Computed values

crystal; space group; case; experiment; method; result
orthorhombic calcium fluoride; -; -; -; GGA-PBEsol; hole eff. mass (directional harmonic avg.) 2.147 m_e
HfO8SiZr2; C2/m; -3% uniaxial deformation along [100]; -; PET-OMat-S+D3(BJ) (machine-learned potential); atomic volume 11.3 Å^3/atom
AuO2 (gold dioxide); Cmcm; -; -; PBE+D3(BJ); atomic volume 13.6 Å^3/atom
IrPtSi2; Pmc21; -; -; GGA-PBE; "theoretical density 12.34 g/cm^3; average distance from each atom to its closest neighbor 2.420 Å; a-axis length 3.572 Å; unit-cell parameter b 6.084 Å; unit-cell parameter c 5.491 Å; avg. NN distance at the Pt site (10 neighbors) 2.694 Å"
CaO6SrZr2; P4/mmm; -; -; GGA-PBE; conduction-band effective mass 0.50 m_e
O6Si2Ti; C2; (001) plane strained biaxially by +1.5%; -; RPBE; atomic volume 15.4 Å^3/atom
double perovskite Ca2O6SiTi; -; -; -; r2SCAN meta-GGA; calculated minimum vertical band gap 2.830 eV
FePt2Cu; Pmmm; -; -; EAM (force field); atomic volume 12.8 Å^3/atom
LiRhSc2; Fm-3m; -; -; GGA-PBEsol; calculated energy band gap 0.00 eV
NbO (niobium monoxide); Pm-3m; -; volume 12.44 Å³/atom (diffraction); GGA-PBE; atomic volume 12.9 Å^3/atom
C3Ge5; Pm; -; -; RPBE; mean density of states in a window of roughly ±0.2 eV centred on EF 0.100 states/eV per atom
SiAsCl; Ima2; -; -; PBE+D3(BJ); "a-axis length 5.734 Å; unit-cell parameter b 9.521 Å; unit-cell parameter c 5.873 Å; theoretical density 2.868 g/cm^3; average distance from each atom to its closest neighbor 2.296 Å; shortest bond length from Cl to its first coordination sphere 2.351 Å"